Simulation summary

[SevenNet-l3i5 (machine-learned potential)] Pd2Pt2GeSi in Pmmm, #47 (remark: without LO-TO splitting): ω_max(Γ) = 339 cm-1
[DFT (PBE)] molybdenum (Mo): bulk modulus K = 259 GPa; vs lab value: bulk modulus 273 GPa (bcc, powder, 300 K, synchrotron XRD in diamond anvil cell)
[mBJ] Pb2GeSiO8 in Cmm2: conduction-band effective mass = 0.19 m_0
[SCAN] HfZr2TiN4 in C2/m, +1% uniaxial strain along [001]: density of states within about 0.2 eV of the Fermi energy = 0.365 states/eV per atom
[PET-OMAD-S (machine-learned potential)] HfS2, sheet: mean in-plane stiffness (2D Young's modulus) = 70.57 N/m
[DFT (r2SCAN)] TaMoN2 in P-6 (remark: doubtful: it includes the strain energy of another functional's geometry): heat of formation = -0.9 eV atom⁻¹
[DFT-LDA] IrRu3 in Imm2, #44, -0.8% biaxial strain parallel to (100): computed band gap Eg = 0.0 eV
[DFT (PBE)] SnRuSr2O6 in C2/m, #12, +2% axial strain in the [001] direction: atomic volume = 13 Å^3/atom
[GW (G0W0 from PBE)] ordered Ge0.75Si0.25O2 in P2/m, #10, +2.4% biaxial strain parallel to (010): computed min. direct gap = 4.002 eV
[PBEsol+SOC] alpha-titanium in P6_3/mmc, #194: atomic volume = 17 Å^3/atom; vs lab value: volume 17.64 Å³/atom (diffraction)
[PBE+U] V2BaNa2O7 in Cmcm, #63: heat of formation = -2.4 eV atom⁻¹
[PET-OMat-S+D3(BJ) (machine-learned potential)] AlGa2N3 in P3m1, #156, +1.5% biaxial strain in (0001), no Poisson relaxation: strain energy = 7.123 meV per atom, average in-plane stress (tensile positive) = 6.603 GPa